Calculated properties

compound  symmetry  case  functional  remark  result  experiment
Ga2MgSeSTe2  P1  -  PBEsol  -  conduction-band effective mass 0.18 m_0  -
SrPd2InSn  P4/nmm  (100) surface, 4.7 Å film  HSE06  -  calculated energy gap 0.00 eV  -
GaMn6V5  C2/m  Ta_V defect (site 2 of 3), substituted fraction x = 1/10  PBEsol  doubtful: it relaxed to a cell whose proportions differ from the given one's by over 8%  near-Fermi-level density of states (DOS, window half-width ≈ 0.4 eV) 0.654 states/eV per atom; spin polarization near the Fermi level -31.23 %; net spin magnetization integrated over the cell 3.55 Bohr magnetons; largest atomic spin magnetic moment 0.684 Bohr magnetons  -
Pt3SrSi2  P63/mmc  -  MS-PBEl  doubtful  near-Fermi-level density of states (DOS, window half-width ≈ 0.4 eV) 0.403 states/eV per atom  -
blossite (V2Cu2O7)  -  (010) face, 5.1 Å thick  r2SCAN+D3(BJ)  not the ground state  calculated energy gap 0.69 eV  bulk V2Cu2O7 (Fdd2): band gap = 2.13 eV (powder, diffuse reflectance)
SnHf2GeO8  Pmmm  v_O^0 defect (site 1 of 6), 24-atom supercell  PBEsol  -  calculated largest eigenvalue gap in the neighborhood of the Fermi level 1.915 eV; calculated electronic gap between occupied and empty levels 1.915 eV  -
Fe2Pt3  Fdd2  -  HSEsol  -  magnetic moment per atom 1.62 μB/atom  -
Pd12FeTi3  P-6m2  B_i^0 defect, 48-atom supercell  r2SCAN  doubtful  net spin magnetization integrated over the cell 13.24 Bohr magnetons  -